Computed values

YLuO3 (Pnma, orthorhombic) by HSE06 -> calculated direct gap Eg^dir 6.11 eV
Heusler Ni2TiGa (Fm-3m) by r2SCAN -> elongation of the equilibrium morphology 1, flatness of the equilibrium crystal shape 1, average surface energy γ_avg of the Wulff particle 1.879 J/m², E_f of a 5 nm nanoparticle -0.364 eV atom⁻¹
Al16PbBa7O32 (P3, trigonal) by r²SCAN0 (remark: without LO-TO splitting) -> highest phonon wavenumber at q = 0 (without LO–TO splitting) 952 cm-1
Ag2SrGeS4 (I222, orthorhombic) by an optimally tuned hybrid with spin-orbit coupling -> calculated band gap 1.8 eV [expt.: Ag2SrGeS4 (tetragonal Ag2BaGeS4 type, I-42m): band gap 1.73 eV (powder, diffuse reflectance)]
Be8CrGe3Si4P16 (I-4, tetragonal) by r2SCAN (remark: the magnetic order is undecided) -> site magnetic moment (max.) 2.18 μ_B, saturation magnetic polarisation Js 0.04 T, FM stabilisation energy against the most favourable competing order -4 meV per magnetic atom
Ba5SrIr4O18 (C2) by r2SCAN -> E_f -1.9 eV atom⁻¹
VYbO3 (Pnma, orthorhombic) by r2SCAN -> G 85 GPa, modulus of elasticity in tension 223 GPa
HfZn8Cu16Si7S32 (Cm, monoclinic) by r²SCANh -> average volume per atom 18 Å3/atom
VZnB4C16N16 (P-3m1, trigonal) by r²SCAN+rVV10 -> E_f 0.2 eV atom⁻¹
CrP2O7 (P2_1, monoclinic) by r²SCAN+U -> energy to create one oxygen vacancy on a crystal facet 0.37 eV
NiSr2O3F (I4mm, tetragonal) by r2SCAN -> E_f -2.6 eV atom⁻¹
Mg2In2S5 (P-3m1) by r2SCAN -> E_f -1.2 eV atom⁻¹